Calculated properties

[PBE0] Mn3V2O8 in P-1, on the lattice of Zn3V2O8: maximum spin magnetic moment on a single atom = 4.503 Bohr magnetons; vs measured: unstrained Mn3V2O8 (Cmce): ordered moment = 3.9 μB (for Mn, 3.04 K, neutron powder diffraction)
[BEEF-vdW] MnFeSi8 in Cmmm (remark: doubtful): maximum spin magnetic moment on a single atom = 0.525 Bohr magnetons
[r²SCAN-L] NiSnF6 in R-3, uniaxial strain ε = -3% along [0001]: maximum spin magnetic moment on a single atom = 1.741 Bohr magnetons, strain-induced change in total energy = 1.003 meV/atom, applied uniaxial stress (σ > 0 for tension) = -1.755 GPa
[DFT (LDA)] CoSnF6 in R-3: maximum spin magnetic moment on a single atom = 2.657 Bohr magnetons
[hybrid DFT (HSE06)] BaCo2F6 in P-31m, uniaxial strain ε = +1.6% along [11-20]: maximum spin magnetic moment on a single atom = 2.742 Bohr magnetons, strain-induced change in total energy = 0.650 meV/atom, applied uniaxial stress (σ > 0 for tension) = 0.842 GPa
[r²SCAN+rVV10] CoSiSO2 in Pmc21, pressure: 4 GPa: maximum spin magnetic moment on a single atom = 1.003 Bohr magnetons
[hybrid DFT (HSE06)] BaSr2NiS3O in C2/c: maximum spin magnetic moment on a single atom = 1.472 Bohr magnetons
[HSE12] CdV2Te4 in C2/m, in the MgV2Te4 lattice: maximum spin magnetic moment on a single atom = 2.288 Bohr magnetons
[hybrid DFT (HSE06)] ScSbFe2O6 in R3, in the ScSbNi2O6 lattice: maximum spin magnetic moment on a single atom = 3.711 Bohr magnetons
[PBEsol+U] MgVO3 in Cmcm, +0.8% biaxial strain in the (100) plane: maximum spin magnetic moment on a single atom = 1.041 Bohr magnetons
[r²SCAN+D3(BJ)] CuC2N2Se2 in P-1, in the CuC2N2S2 lattice: maximum spin magnetic moment on a single atom = 0.498 Bohr magnetons
[LAK] Li3CrMo2O6 in C2/m (remark: not the ground state; doubtful): maximum spin magnetic moment on a single atom = 2.614 Bohr magnetons